Calculated properties

orthorhombic O3RuSr, ε_[001] = -2%, uniaxial / GGA-PBEsol / lattice parameter a 5.552 Å / cell length b 7.845 Å / unit-cell parameter c 5.423 Å / mass density 6.656 g/cm3 / mean nearest-neighbor separation 2.069 Å / minimum distance from O to its nearest neighbors 1.973 Å; vs experiment: O3RuSr (orthorhombic perovskite (GdFeO3 type), Pnma): a = 5.567, b = 5.53, c = 7.845 Å (300 K, Pbnm setting, x-ray and neutron diffraction, on the paper's own axes); unstrained O3RuSr (orthorhombic, Pnma): density 6.484 g/cm³
PbF2 in Fm-3m, +3% biaxial strain in the (111) plane / GGA-PBEsol (remark: doubtful) / static relative permittivity 42.6; vs experiment: unstrained PbF2 (cubic, Fm-3m): static permittivity 29.3
InAlSb2 in R3m / GGA-PBEsol / hole effective mass (harmonic mean over directions) 0.072 m_e
Au3In3N2Sb2 in P4mm, tetragonal, P = 2 GPa / RPBE / N(E) within ~0.2 eV of EF 0.464 states/eV per atom
Ba2F6OTi in Cc, monoclinic, ε_[010] = -1.5%, uniaxial / PET-OMat-S (machine-learned potential) / energy relative to the unstrained structure 0.606 meV/atom / tension-positive uniaxial stress -0.814 GPa
Al4CuRu in P4/nmm, tetragonal, +2% (001) biaxial strain / PET-OMat-S (machine-learned potential) (remark: without LO-TO splitting) / highest phonon wavenumber at q = 0 (without LO–TO splitting) 322 1/cm
BaO3Ti in Amm2, orthorhombic, -2.4% (001) biaxial strain / GGA-PBEsol / computed direct gap Eg,dir 2.315 eV; vs experiment: unstrained BaO3Ti (P4mm): smallest direct gap 3.05 eV (298 K, optical absorption)
CPbSiSn in P3m1, trigonal / DFT-LDA (remark: doubtful: it includes the strain energy of another functional's geometry) / formation enthalpy 0.82 eV atom⁻¹
Lu in P63/mmc / MACE-MPA-0 (machine-learned potential) / average volume per atom 29.1 Å3/atom; vs experiment: volume 29.69 Å³/atom (diffraction)
Fe4TmZn8 in Fmm2, orthorhombic / GGA-PBE / average volume per atom 14.7 Å3/atom
MgTa2O6 in P42/mnm / WC / computed direct gap Eg,dir 2.866 eV; vs experiment: band gap 4.28 eV (absorption edge in optical transmission)
Mg2SSe3Zn2 in Pm, monoclinic / r²SCAN / mass density 3.946 g/cm3 / mean nearest-neighbor separation 2.427 Å / lattice parameter a 6.617 Å / cell length b 4.057 Å / unit-cell parameter c 7.028 Å / lattice angle β of the conventional cell 90.04 degrees
GeSb2Te4 in R-3m, rhombohedral, +2.4% (0001) biaxial strain / GGA-PBE / computed Eg 0.00 eV
O6PbSn2Sr in Amm2, orthorhombic / LAK (remark: doubtful: it includes the strain energy of another functional's geometry) / formation enthalpy -2.11 eV atom⁻¹
Ge2S3Se5Sn2, ultrathin sheet, isotropic in-plane strain of -2.4% / GLLB-SC / computed direct gap Eg,dir 0.684 eV
GaIn2O6Sc in P-6m2, hexagonal, P = 4 GPa / GGA-PBE / average volume per atom 12.3 Å3/atom
B4Ta3V in Pm, monoclinic / LAK / N(E) within ~0.2 eV of EF 0.213 states/eV per atom
hexagonal delafossite CuO2Sc / GGA-PBE / average volume per atom 13.1 Å3/atom; vs experiment: volume 12.79 Å³/atom (250 K, diffraction)
TiCoNi2Al2 in Amm2 / GGA-PBEsol / N(E) within ~0.2 eV of EF 0.629 states/eV per atom
O6Sn2TiZr in P4mm, tetragonal, at the lattice parameters of Pb2ZrTiO6 / GGA-PBE / mean nearest-neighbor separation 2.042 Å / average nearest-neighbor distance at the 4-coordinate Sn site 2.419 Å
O2Sn, ultrathin sheet / DFT-LDA / IP 8.98 eV
wurtzite CSi / GGA-PBEsol / aggregate shear-wave velocity VS 7.580 km/s / elastic Debye temperature θD 1140 K; vs experiment: CSi (phase not stated): transverse speed of sound 7.74 km/s (ceramic, CSi-B grade, density 3.23 g/cm3), Debye temperature 1200 K (298 K)
BaMnSn2 in I4/mmm, tetragonal / r²SCAN / N(E) within ~0.2 eV of EF 0.706 states/eV per atom / largest local spin magnetic moment μ_spin 3.850 μB
P2PbSi in P3m1, trigonal / HSEsol / computed Eg 0.69 eV